DFT results

crystal  symmetry  system  experiment  theory  result
hexagonal-diamond Ge  -  (10-10) surface plane, 6.9 Å slab, dangling bonds saturated with H  -  rSCAN  electron affinity 3.50 eV
Hg4Zn6Te5SSe4  Pm  -  -  GGA-PBE  energy of formation -0.37 eV per atom
ordered Zr<sub>0.5</sub>Ti<sub>0.5</sub>C  R-3m, rhombohedral  (11-20) surface plane, 4.8-Å-thick slab  -  GGA-PBE  density of states within about 0.2 eV of the Fermi level 0.490 states/eV per atom
PbSO3  Pnma  (001) surface, 10.2 Å film  -  GGA-PBEsol  computed smallest direct gap 3.499 eV
AlVLi<sub>2</sub>O<sub>4</sub>  Pmmn, orthorhombic  (100) surface plane, 6.1-Å-thick slab  -  GGA-PBEsol  ionization potential 2.60 eV
willemite-II Si<sub>3</sub>N<sub>4</sub>  -  -  -  DFT-LDA  lattice constant a 6.426 Å
anosovite-type Ta<sub>3</sub>N<sub>5</sub>  -  (001) surface plane, 10.2-Å-thick slab  -  HSE06@PBE  electron affinity 2.99 eV
α-LiAlO2  R-3m  (11-20) surface, 4.2 Å film  -  GGA-PBE  computed band gap 2.50 eV
SnGe6Si  P3m1  neutral Ge-on-Si antisite, 32-atom cell, from the pure elements  -  PET-MAD-S 1.6 (machine-learned potential)  defect formation energy -0.14 eV
ferroelectric LiNbO3  R3c  (11-20) surface, 10.3 Å film  bulk LiNbO3 (R3c): smallest direct gap = 4.12 eV (optical absorption)  GGA-PBEsol  computed smallest direct gap 3.127 eV
BiSb<sub>3</sub>Se<sub>2</sub>Te<sub>4</sub>  Cm, monoclinic  nanosheet, 2L  -  PBE+D3(BJ)  cleavage energy 0.45 J/m²
fcc Co  -  -  Co (cubic close-packed (fcc), nanocrystalline, Fm-3m): ordered moment = 1.8 μB (film, 21.6 nm, for Co, 300 K, SQUID magnetometry)  WC  density of states within about 0.2 eV of the Fermi level 1.146 states/eV per atom; mean Fermi velocity 3.845 10⁵ m/s; spin polarisation near the Fermi level -73.23 %; largest spin moment on one atom 1.608 μB